Calculated properties

| Crystal | Symmetry | Case | Functional | Remark | Result | observed |
|---|---|---|---|---|---|---|
| cubic perovskite PbSnO3 | Pm-3m | - | GGA-PBEsol | - | G_H 87.47 GPa; VRH-averaged elastic modulus E 223.0 GPa; second-order elastic constant C11 296.8 GPa; second-order elastic constant C12 98.74 GPa; second-order elastic constant C44 80.52 GPa | - |
| BaFe2PBi | #107 | - | MACE-MPA-0 (machine-learned potential) | - | G_H 31.99 GPa; VRH-averaged elastic modulus E 82.10 GPa; second-order elastic constant C11 102.8 GPa; second-order elastic constant C12 30.29 GPa; second-order elastic constant C13 53.61 GPa; second-order elastic constant C33 88.06 GPa | - |
| zinc-blende CdSe | - | - | MACE-MPA-0 (machine-learned potential) | - | G_H 12.49 GPa; VRH-averaged elastic modulus E 33.84 GPa; second-order elastic constant C11 47.66 GPa; second-order elastic constant C12 34.29 GPa; second-order elastic constant C44 18.96 GPa; Poisson's ratio ν_H in the Hill approximation 0.354 | CdSe (F-43m): Young's modulus 53 GPa (film, on GaSb (211)B substrate, nanoindentation); CdSe (P63mc): shear modulus 15.3 GPa, Poisson's ratio 0.37 |
| CoTi | #221 | - | EAM (force field) | not the ground state | G_H 29.99 GPa; VRH-averaged elastic modulus E 83.49 GPa; second-order elastic constant C11 132.6 GPa; second-order elastic constant C12 127.3 GPa; second-order elastic constant C44 87.65 GPa | shear modulus 54 GPa, Young's modulus 143 GPa, C11 203 GPa (rectangular parallelepiped resonance), C12 129 GPa (rectangular parallelepiped resonance), C44 68 GPa (rectangular parallelepiped resonance) |
| wurtzite GaSb | P63mc | - | GGA-PBEsol | - | G_H 30.41 GPa; VRH-averaged elastic modulus E 76.05 GPa; second-order elastic constant C11 96.56 GPa; second-order elastic constant C12 33.57 GPa; second-order elastic constant C13 21.83 GPa; second-order elastic constant C33 109.6 GPa | GaSb (F-43m): shear modulus 34 GPa (polycrystal, 298 K); GaSb (zincblende, F-43m): Young's modulus 88 GPa (isotropic polycrystal average) |
| SiGe | P3m1 | - | Tersoff (force field) | - | G_H 55.87 GPa; VRH-averaged elastic modulus E 137.8 GPa; second-order elastic constant C11 165.8 GPa; second-order elastic constant C12 53.19 GPa; second-order elastic constant C13 40.31 GPa; second-order elastic constant C33 176.7 GPa | - |
| SnTi2NbO8 | #44 | - | SevenNet-0 (machine-learned potential) | - | G_H 77.85 GPa; VRH-averaged elastic modulus E 204.8 GPa; Poisson's ratio ν_H in the Hill approximation 0.315; aggregate compressional wave velocity V_P 7.462 km s⁻¹; polycrystalline transverse sound velocity 3.875 km s⁻¹; elastic Debye temperature θ_D 570.1 K | - |
| PbSe | #225 | with the lattice vectors of PbS | PET-MAD-S 1.6 (machine-learned potential) | - | G_H 26.99 GPa; VRH-averaged elastic modulus E 72.09 GPa; second-order elastic constant C11 173.9 GPa; second-order elastic constant C12 22.64 GPa; second-order elastic constant C44 11.21 GPa; Poisson's ratio ν_H in the Hill approximation 0.336 | unstrained PbSe (Fm-3m): shear modulus 25.3 GPa (300 K, from measured sound speeds, ultrasonic pulse-echo), Young's modulus 64.8 GPa, C11 123.7 GPa (300 K), Poisson's ratio 0.29 (300 K, ultrasonic pulse-echo); unstrained PbSe (rock salt, Fm-3m): C12 19.3 GPa (298 K), C44 16.42 GPa (195.8 K) |
| V2MnNi | P4/mmm | - | SevenNet-l3i5 (machine-learned potential) | - | G_H 46.60 GPa; VRH-averaged elastic modulus E 127.8 GPa; second-order elastic constant C11 250.3 GPa; second-order elastic constant C12 181.2 GPa; second-order elastic constant C13 133.4 GPa; second-order elastic constant C33 167.9 GPa | - |
| HgCdSe2 | #115 | - | PET-OMat-S (machine-learned potential) | - | G_H 14.48 GPa; VRH-averaged elastic modulus E 39.01 GPa; second-order elastic constant C11 66.68 GPa; second-order elastic constant C12 23.84 GPa; second-order elastic constant C13 37.10 GPa; second-order elastic constant C33 53.19 GPa | - |
| Ca2Cu3O4Cl2 | I4/mmm | - | SevenNet-0 (machine-learned potential) | - | G_H 27.62 GPa; VRH-averaged elastic modulus E 72.59 GPa; second-order elastic constant C11 199.8 GPa; second-order elastic constant C12 101.7 GPa; second-order elastic constant C13 20.50 GPa; second-order elastic constant C33 55.05 GPa | - |
| Al2CoRu | #123 | - | SevenNet-0 (machine-learned potential) | - | G_H 55.79 GPa; VRH-averaged elastic modulus E 152.7 GPa; second-order elastic constant C11 253.3 GPa; second-order elastic constant C12 169.6 GPa; second-order elastic constant C13 168.2 GPa; second-order elastic constant C33 231.5 GPa | - |
| In2PAs | #156 | - | GFN1-xTB (tight binding) | - | G_H 19.71 GPa; VRH-averaged elastic modulus E 53.32 GPa; second-order elastic constant C11 88.44 GPa; second-order elastic constant C12 48.39 GPa; second-order elastic constant C13 40.32 GPa; second-order elastic constant C33 109.1 GPa | - |
| Sn5C2Ge3 | #119 | - | PET-OMAD-S (machine-learned potential) | - | G_H 29.87 GPa; VRH-averaged elastic modulus E 78.63 GPa; second-order elastic constant C11 117.8 GPa; second-order elastic constant C12 41.45 GPa; second-order elastic constant C13 56.55 GPa; second-order elastic constant C33 97.36 GPa | - |
| SiGeSeS3 | #1 | - | PET-MAD-S 1.6 (machine-learned potential) | - | G_H 17.64 GPa; VRH-averaged elastic modulus E 43.30 GPa; Poisson's ratio ν_H in the Hill approximation 0.227; aggregate compressional wave velocity V_P 3.988 km s⁻¹; polycrystalline transverse sound velocity 2.369 km s⁻¹; elastic Debye temperature θ_D 269.7 K | - |
| NbHfSr2O6 | #123 | - | MACE-MPA-0 (machine-learned potential) | - | G_H 82.76 GPa; VRH-averaged elastic modulus E 212.2 GPa; second-order elastic constant C11 330.8 GPa; second-order elastic constant C12 74.93 GPa; second-order elastic constant C13 82.30 GPa; second-order elastic constant C33 318.2 GPa | - |
| Si5C3Ge2 | #119 | - | PET-MAD-S 1.6 (machine-learned potential) | - | G_H 83.92 GPa; VRH-averaged elastic modulus E 210.6 GPa; second-order elastic constant C11 214.7 GPa; second-order elastic constant C12 83.98 GPa; second-order elastic constant C13 109.6 GPa; second-order elastic constant C33 269.1 GPa | - |
| CaMgS2 | R-3m | on the lattice of SrMgS2 | MACE-MPA-0 (machine-learned potential) | - | G_H 26.54 GPa; VRH-averaged elastic modulus E 65.53 GPa; second-order elastic constant C11 80.94 GPa; second-order elastic constant C12 25.65 GPa; second-order elastic constant C13 15.51 GPa; second-order elastic constant C33 95.21 GPa | - |
| GaAlN2 | P3m1 | - | GGA-PBE | - | G_H 112.1 GPa; VRH-averaged elastic modulus E 279.5 GPa; second-order elastic constant C11 349.0 GPa; second-order elastic constant C12 119.8 GPa; second-order elastic constant C13 86.26 GPa | - |
| NiPdPtFe | #160 | - | PET-OMat-S (machine-learned potential) | - | G_H 70.07 GPa; VRH-averaged elastic modulus E 186.6 GPa; second-order elastic constant C11 298.5 GPa; second-order elastic constant C12 130.9 GPa; second-order elastic constant C13 125.5 GPa; second-order elastic constant C33 299.3 GPa | - |
| AlGa2P3 | #119 | with the lattice vectors of Ga2AlAs3 | PET-MAD-S 1.6+D3(BJ) (machine-learned potential) | - | G_H 44.38 GPa; VRH-averaged elastic modulus E 103.1 GPa; second-order elastic constant C11 116.1 GPa; second-order elastic constant C12 7.06 GPa; second-order elastic constant C13 29.12 GPa; second-order elastic constant C33 94.38 GPa | - |
| Zn4Cu2AuPt | #47 | - | SevenNet-l3i5 (machine-learned potential) | - | G_H 23.48 GPa; VRH-averaged elastic modulus E 66.59 GPa | - |
| Hg3MgS2Se2 | #8 | - | PET-OMAD-S (machine-learned potential) | - | G_H 14.00 GPa; VRH-averaged elastic modulus E 38.57 GPa | - |
| HgTe | #154 | - | PET-OMat-S (machine-learned potential) | - | G_H 8.27 GPa; VRH-averaged elastic modulus E 20.09 GPa; second-order elastic constant C11 20.63 GPa; second-order elastic constant C12 2.37 GPa; second-order elastic constant C13 8.81 GPa; second-order elastic constant C33 29.64 GPa | HgTe (F-43m): shear modulus 14.7 GPa, Young's modulus 39.4 GPa (290 K, Hill average from single-crystal stiffnesses) |
| Ti2Hf2Si3Ge | #6 | - | SevenNet-l3i5 (machine-learned potential) | - | G_H 69.16 GPa; VRH-averaged elastic modulus E 177.4 GPa | - |
| Sc3BBi | #221 | - | GGA-PBE | doubtful: differences from other cells or methods may come from unequal k-meshes, smearings or other settings | G_H 61.17 GPa; VRH-averaged elastic modulus E 145.4 GPa; second-order elastic constant C11 177.7 GPa; second-order elastic constant C12 27.67 GPa; second-order elastic constant C44 53.35 GPa; Poisson's ratio ν_H in the Hill approximation 0.188 | - |
| Co3Mn | #187 | - | MACE-MPA-0 (machine-learned potential) | - | G_H 91.53 GPa; VRH-averaged elastic modulus E 235.6 GPa; second-order elastic constant C11 321.4 GPa; second-order elastic constant C12 148.0 GPa; second-order elastic constant C13 89.23 GPa; second-order elastic constant C33 363.4 GPa | - |
| Ga3Al5 | #12 | - | PET-OMAD-S (machine-learned potential) | doubtful | G_H 19.26 GPa; VRH-averaged elastic modulus E 52.95 GPa; Poisson's ratio ν_H in the Hill approximation 0.375; aggregate compressional wave velocity V_P 4.712 km s⁻¹; polycrystalline transverse sound velocity 2.109 km s⁻¹; elastic Debye temperature θ_D 278.2 K | - |
| Mg3InGaO6 | R3m | - | SevenNet-l3i5 (machine-learned potential) | - | G_H 51.11 GPa; VRH-averaged elastic modulus E 135.3 GPa; second-order elastic constant C11 199.2 GPa; second-order elastic constant C12 103.4 GPa; second-order elastic constant C13 84.87 GPa; second-order elastic constant C33 204.1 GPa | - |
| TaHfC2 | #123 | - | MACE-MPA-0 (machine-learned potential) | - | G_H 230.5 GPa; VRH-averaged elastic modulus E 560.5 GPa; second-order elastic constant C11 633.8 GPa; second-order elastic constant C12 214.1 GPa; second-order elastic constant C13 145.6 GPa; second-order elastic constant C33 679.3 GPa | TaHfC2 (alloy, Fm-3m): Young's modulus 549 GPa (95.7% dense) |
| ZrTiPb2O6 | #123 | - | SevenNet-l3i5 (machine-learned potential) | - | G_H 78.18 GPa; VRH-averaged elastic modulus E 202.2 GPa; second-order elastic constant C11 268.9 GPa; second-order elastic constant C12 126.0 GPa; second-order elastic constant C13 99.25 GPa; second-order elastic constant C33 279.1 GPa | PbZr0.5Ti0.5O3 (alloy): shear modulus 30 GPa (ceramic, sample possibly porous) |
| WZrN | #8 | - | PET-MAD-S 1.6 (machine-learned potential) | - | G_H 108.2 GPa; VRH-averaged elastic modulus E 282.5 GPa; Poisson's ratio ν_H in the Hill approximation 0.305; aggregate compressional wave velocity V_P 5.756 km s⁻¹; polycrystalline transverse sound velocity 3.047 km s⁻¹; elastic Debye temperature θ_D 423.5 K | - |